Simulation summary

Formula  Space group  System  Method  Remark  Result  expt.
ZrTiSi2  Pmc2_1, no. 26  -  r²SCAN+rVV10  -  atomic volume 16.2 Å³/atom  -
Be3ZnSe4  P-43m, no. 215  under 10 GPa pressure  DD-r²SCANH  -  theoretical bandgap 3.85 eV  -
CoInSb  F-43m  -  MACE-MPA-0 (machine-learned potential)  -  lowest Γ-point phonon frequency excluding acoustic modes (imaginary reported as negative) 135.9 cm⁻¹  -
Ag2H6As2IBr  Pm, no. 6  -  r²SCAN+D4  -  me* 0.34 m_0  -
Co3NiMn4  Im-3m, no. 229  -  r2SCAN  -  ΔHf -0.21 eV/atom  -
CsRbLi4BiSb  Pmm2, no. 25  under 8 GPa pressure  MN15  -  theoretical bandgap 2.48 eV  -
Mg6SSe2Te3  Pm  +1.2% biaxial strain in the (100) plane  PBEsol  -  E_strained − E_unstrained 1.516 meV atom⁻¹; mean in-plane stress (negative in compression) 0.703 GPa  -
HgMg3Se3Te  P3m1, no. 156  -  PET-OMat-S+D3(BJ) (machine-learned potential)  -  atomic volume 28.1 Å³/atom  -
BeZn2Te3  Imm2  -  BLYP+U  -  atomic volume 28.8 Å³/atom  -
MgZnSi2N4  I-4, no. 82  -  r2SCAN  -  atomic volume 10.4 Å³/atom  -
ZrNb2W  P4/mmm, no. 123  -  HSE06  doubtful: it includes the strain energy of another functional's geometry  ΔHf 0.09 eV/atom  -
ScZn3InO6  R3m, no. 160  -  PBEsol  -  lowest Γ-point phonon frequency excluding acoustic modes (imaginary reported as negative) 59.15 cm⁻¹  -
NiO2  P6_3mc, no. 186  +1.5% (0001) biaxial strain  rVV10  doubtful: it relaxed to a cell whose proportions differ from the given one's by over 8%  E_strained − E_unstrained 5.434 meV atom⁻¹; mean in-plane stress (negative in compression) 5.691 GPa  -
Ga3AlN4  P-43m, no. 215  +2.4% biaxial strain in (001), no Poisson relaxation  DD-r²SCANH  -  theoretical bandgap 3.59 eV  Ga3AlN4 (alloy, P63mc): band gap = 3.95 eV (film, 106 nm, 300 K, spectroscopic ellipsometry)
PtMn  Pm-3m, no. 221  -  PBEsol  not the ground state  atomic volume 14.6 Å³/atom  PtMn (P4/mmm): volume = 14.66 Å³/atom (diffraction)
RhSn2  Fm-3m, no. 225  -  vdW-DF-cx  -  lowest Γ-point phonon frequency excluding acoustic modes (imaginary reported as negative) 144.5 cm⁻¹  -
HfZrTaN3  C2/c, no. 15  -  PBEsol  -  density of states within about 0.4 eV of the Fermi energy 0.350 states/eV per atom; Γ-point frequency of the computational cell's topmost phonon branch 583.0 cm⁻¹  -
Hg4Se3Te  R3m, no. 160  +1.2% (11-20) biaxial strain  PET-MAD-S 1.6 (machine-learned potential)  without LO-TO splitting  top zone-centre optical mode 170 cm⁻¹  -
BaHfS3  R-3c, no. 167  -  MACE-MPA-0 (machine-learned potential)  -  atomic volume 24.8 Å³/atom  -
WRh2  Immm  -  HISS  -  atomic volume 14.0 Å³/atom  -
SrBi2O6  P-31m, no. 162  +3% (10-10) biaxial strain  r²SCAN+SOC  -  atomic volume 16.6 Å³/atom  unstrained SrBi2O6 (P-31m): volume = 15.77 Å³/atom (diffraction)
ZrTi2CuIn2  I4/mmm  -  r2SCAN  -  lowest Γ-point phonon frequency excluding acoustic modes (imaginary reported as negative) 57.37 cm⁻¹  -
MgSiAs2  Cm, no. 8  -  TPSS  -  theoretical bandgap 0.19 eV  MgSiAs2 (I-42d): band gap = 1.83 eV
Cl  Cmce, no. 64  under 4 GPa pressure  HSE06+D3  -  theoretical smallest direct gap 4.237 eV  -